FeCo₂Ni (C2/m) by PET-OMat-S (machine-learned potential) → volume 11 Å³/atom
SiO₂ (P6₄22), +1.6% biaxial strain in the (0001) plane by GGA-PBEsol → strain normal to the (0001) plane -1.954 %
IrSi (P2₁3) by SevenNet-0 (machine-learned potential) → formation energy -0.6 eV/atom; vs observed: IrSi (Pnma): formation enthalpy = -134 kJ/mol, or -0.694 eV/atom (298 K)
Pb2SiGe3 (P3m1) by SCAN → density of states within about 0.2 eV of the Fermi level 0.147 states/eV per atom
Sr₃ZrSn₂O₉ (Cmmm) by GGA-PBEsol (remark: doubtful) → hole mass (harmonic mean over directions) 1.118 m_e
cubic ZnS, +1.5% biaxial strain in the (110) plane by GGA-PBEsol → density 4.127 g/cm³, mean distance to the nearest neighbour 2.330 Å, shortest distance from S to its first shell of neighbours 2.330 Å, longest distance from S to its first shell of neighbours 2.341 Å; vs observed: unstrained ZnS (α, cubic, F-43m): density = 4.09 g/cm³ (293 K)
ordered BaZr₀.₅Ti₀.₅O₃ (Fm-3m), -0.5% uniaxial strain along [111] by GGA-PBE → energy relative to the unstrained cell 0.208 meV/atom, uniaxial stress, positive in tension -1.238 GPa
WAl₃N₂ (Imm2) by PET-MAD-S 1.6 (machine-learned potential) (remark: doubtful: it relaxed to a cell whose proportions differ from the given one's by over 8%) → shear modulus (Hill average) 88.51 GPa, Young's modulus (Hill average) 230.1 GPa, Poisson's ratio (Hill average) 0.300, longitudinal speed of sound in a polycrystal 6.502 km/s, transverse speed of sound in a polycrystal 3.478 km/s, elastic Debye temperature 518.9 K
bixbyite La₂O₃, +2.4% biaxial strain in the (111) plane by GGA-PBEsol → static dielectric constant 19; vs observed: La2O3 (Ia-3): static permittivity = 16 (film, 9 nm, MOS capacitance at room temperature)
ordered In₀.₈Ga₀.₂P (Imm2), +1.5% uniaxial strain along [001] by GGA-PBE → theoretical smallest direct gap 0.409 eV; vs observed: unstrained In0.8Ga0.2P (alloy, F-43m): band gap = 1.54 eV (single crystal, 300 K, direct, absorption)
K₂ZnH₂Br₂ (P4/mmm) by PBE+D3 (remark: doubtful: it includes the strain energy of another functional's geometry) → formation energy -0.8 eV/atom
L12-ordered CuAu₃ by SevenNet-l3i5 (machine-learned potential) → longitudinal speed of sound in a polycrystal 3.198 km/s, transverse speed of sound in a polycrystal 1.194 km/s, elastic Debye temperature 158.0 K
ordered Ga₀.₅Al₀.₅P (Pmc2₁) by GFN1-xTB (tight binding) → volume 22 Å³/atom
ordered Ga₀.₇₅Al₀.₂₅N (Cm), +2.4% uniaxial strain along [001] by GGA-PBEsol → volume 11 Å³/atom
Cs₂NaYCl₆ (Fm-3m), on the lattice of Cs2NaLaCl6 by r²SCAN (remark: doubtful) → hole mass (harmonic mean over directions) 2.047 m_e
orthorhombic-I HfO₂ (Pbca), -1.6% biaxial strain in the (001) plane by CHGNet 0.3.0 (machine-learned potential) → energy relative to the unstrained cell 6.771 meV/atom, mean in-plane stress, positive in tension -5.743 GPa
CsCl-type RuSi, +2.4% shear strain between [001] and [110] by GGA-PBEsol → mean distance to the nearest neighbour 2.492 Å, shortest distance from Si to its first shell of neighbours 2.492 Å, longest distance from Si to its first shell of neighbours 2.549 Å
rock-salt YbS (Fm-3m) by GGA-PBE (remark: without LO-TO splitting) → highest zone-center phonon frequency 187 cm-1; vs observed: zone-centre TO phonon = 203 cm⁻¹ (77 K, IR)
Mo4Se3Te5 (Pm), +1% uniaxial strain along [010] by LDA (remark: doubtful: the average over energy may be far from the value at the Fermi level itself, and can even change the other way) → density of states within about 0.4 eV of the Fermi level 0.378 states/eV per atom
Cs₄ZnCl₆ (Im-3m), at 3 GPa by GGA-PBEsol → volume 34 Å³/atom
CoPt₂NiSi₄ (Pm), -1% biaxial strain in the (010) plane by rev-vdW-DF2 → volume 14 Å³/atom
BiNbO₄ (Cmmm) by MACE-MPA-0 (machine-learned potential) → shear modulus (Hill average) 57.59 GPa, Young's modulus (Hill average) 154.1 GPa, Poisson's ratio (Hill average) 0.338, longitudinal speed of sound in a polycrystal 5.841 km/s, transverse speed of sound in a polycrystal 2.892 km/s, elastic Debye temperature 394.5 K
GaN (P6₃/mmc) by HSE06+SOC → theoretical smallest direct gap 2.675 eV; vs observed: GaN (wurtzite, P63mc): band gap = 3.4 eV (at Γ)
ordered Zr₀.₄Ti₀.₆N (R-3m), -2% uniaxial strain along [1-100] by PET-OMat-S (machine-learned potential) → energy relative to the unstrained cell 4.311 meV/atom, uniaxial stress, positive in tension -6.487 GPa
GeSi₂N₄ (P2₁/m) by r²SCAN → mean electron effective mass 0.41 m_e
Pb₄SnTe₅ (C2/m) by GGA-PBEsol → lattice constant a 15.04 Å, lattice constant b 4.533 Å, lattice constant c 11.11 Å, density 7.986 g/cm³, mean distance to the nearest neighbour 3.186 Å, β of the conventional cell 119.5 °
C15 ZrFe₂ (Fd-3m) by revPBE → net magnetic moment 1.1 μB/atom; vs observed: saturation moment per atom = 1.07 μB (C15, 4.2 K)
MgS (P6₃mc), -1.5% uniaxial strain along [1-100], other dimensions held by HSE06@PBE → theoretical smallest direct gap 4.446 eV
Mg₂HgIn₂Sn (Pm) by GGA-PBEsol → density 7.103 g/cm³, mean distance to the nearest neighbour 3.060 Å, lattice constant a 6.502 Å, lattice constant b 4.428 Å, lattice constant c 9.707 Å, β of the conventional cell 91.23 °
CoCu3 (Pmm2) by GGA-PBEsol → volume 11 Å³/atom
ordered Mg₀.₅Zn₀.₅Se (P6₃mc) by PBEsol+D3(BJ) → bulk modulus 57 GPa
CuTl₅Se₈ (P-42m) by PET-MAD-S 1.6 (machine-learned potential) → elastic constant C44 21.68 GPa, Poisson's ratio (Hill average) 0.281, longitudinal speed of sound in a polycrystal 2.651 km/s, transverse speed of sound in a polycrystal 1.462 km/s, elastic Debye temperature 157.1 K